First-principles data

- MgPd2In (Fm-3m), on the lattice of TiPd2In: rVV10 density of electronic states g(E) within roughly 0.2 eV on either side of the Fermi level 0.389 states/eV per atom, mean Fermi velocity ⟨v_F⟩ 9.454 10⁵ m/s
- cubic TiIrGe (F-43m): RPA@r2SCAN formation energy -0.60 eV/atom
- orthorhombic ScIn2AlN4 (Amm2), at 5 GPa: r2SCAN volume per atom 13.5 Å³ per atom
- tetragonal Ca2RhAgN (P4/mmm): PBEsol formation energy -0.58 eV/atom
- cubic trihafnium tetranitride, +3% uniaxial strain along [110]: HISS calculated band gap E_g 2.43 eV; vs experiment: unstrained Hf3N4 (cubic Th3P4 type, I-43d): band gap = 1.8 eV (nearly direct; spectroscopy combined with theory, soft X-ray spectroscopy)
- cubic Zr2AgGa (Fm-3m): r2SCAN+rVV10 formation energy -0.33 eV/atom
- hexagonal Mg3Y3CuSi2 (P-62m): PET-OMat-S (machine-learned potential) formation energy -0.53 eV/atom
- chalcopyrite AuInTe2: r2SCAN volume per atom 33.4 Å³ per atom
- monoclinic niobium diphosphide (C2/m), +3.6% uniaxial strain along [010]: HSE06 calculated band gap E_g 0.00 eV
- monoclinic Hf2TiO6 (C2/m): r2SCAN calculated band gap E_g 3.42 eV
- tetragonal Sc4BiSb3Te4 (I4mm), on the lattice of Sc4BiSb3Se4: PET-OMat-S (machine-learned potential) frequency of the lowest Γ-point optical mode (negative values denote imaginary frequencies) 52.80 cm⁻¹
- tetragonal Pt8NiPd (P4/m), +0.8% biaxial strain in the (001) plane: CHGNet 0.3.0 (machine-learned potential) (remark: without LO-TO splitting) ω_max(Γ) 156 cm⁻¹
- tetragonal Sc2RuCo (P4/mmm): r2SCAN+rVV10 (remark: doubtful: it includes the strain energy of another functional's geometry) formation energy -0.43 eV/atom
- monoclinic Bi2AsS2 (C2/m): SevenNet-l3i5 (machine-learned potential) volume per atom 27.4 Å³ per atom
- orthorhombic Cs2Na2HfTe4 (C222): r2SCAN (remark: doubtful) average electron effective mass 1.34 m₀
- cubic Hf2Ir6C (Fm-3m): PBEsol formation energy -0.65 eV/atom
- BC8 elemental silicon, +1% biaxial strain in the (111) plane: PET-MAD-S 1.6 (machine-learned potential) volume per atom 18.6 Å³ per atom; vs experiment: unstrained Si (Ia-3): volume = 18.26 Å³/atom (diffraction)
- orthorhombic Ag2PbS3 (Cmc21), on the lattice of Ag2GeS3: PBEsol (remark: without LO-TO splitting) ω_max(Γ) 204 cm⁻¹
- tetragonal Sc4Bi3SbSe4 (I4mm): PBEsol volume per atom 24.2 Å³ per atom
- tetragonal CsK3H4 (I4/mmm), +2.4% biaxial strain in the (001) plane, other dimensions held: PET-OMat-S+D3(BJ) (machine-learned potential) ΔE vs. the undeformed cell 2.925 meV per atom, avg. in-plane stress (+ = tension) 0.742 GPa
- trigonal Ca2YS3 (P-3m1), +3% uniaxial strain along [0001], other dimensions held: r2SCAN density of electronic states g(E) within roughly 0.2 eV on either side of the Fermi level 0.222 states/eV per atom, ΔE vs. the undeformed cell 7.599 meV per atom, uniaxial stress (tension positive) 3.586 GPa
- rhombohedral BaCu2Ni (R3m): HSE06 calculated band gap E_g 0.00 eV
- trigonal Ti2Si3C5 (P3m1): HSE06 (remark: without LO-TO splitting) ω_max(Γ) 873 cm⁻¹
- tetragonal Cu3Sc3SiSe8 (P-4): PET-OMAD-S (machine-learned potential) elastic modulus C44 14.23 GPa, Poisson's ratio (Voigt–Reuss–Hill average) 0.406, longitudinal sound velocity v_l (polycrystalline) 3.710 km/s, v_t (polycrystal) 1.478 km/s, Debye temperature (elastic) 173.2 K
- Zn8PdPt (P4/m): MACE-MPA-0 (machine-learned potential) (remark: without LO-TO splitting) ω_max(Γ) 176 cm⁻¹
- tetragonal NbRh (P4/mmm), +0.8% biaxial strain in the (100) plane: HSE06 calculated band gap E_g 0.00 eV; vs experiment: unstrained NbRh (L1_0, P4/mmm): band gap = 0 eV (a metal, no gap)
- orthorhombic CdPtSn2O6 (Cmmm), at 6 GPa: PET-OMat-S (machine-learned potential) (remark: without LO-TO splitting) ω_max(Γ) 714 cm⁻¹
- Sr6Bi3IBr2 (C2/m): r2SCAN calculated minimum vertical band gap 1.137 eV
- Mg2Cd3SeTe4 (R3m), +2.4% biaxial strain in the (10-10) plane, other dimensions held: DD-r2SCANH calculated band gap E_g 1.57 eV
- tetragonal YFe2SiP (I4mm): PBEsol density of electronic states g(E) within roughly 0.2 eV on either side of the Fermi level 0.548 states/eV per atom, G_VRH 113.7 GPa, Hill Young's modulus E_H 278.3 GPa, elastic modulus C11 322.5 GPa, elastic modulus C12 108.8 GPa, elastic modulus C13 100.8 GPa
- orthorhombic SrCuZn2Sn (Imm2): N12 formation energy -0.21 eV/atom
- MgCdSe2 (Cm): PBEsol calculated band gap E_g 1.42 eV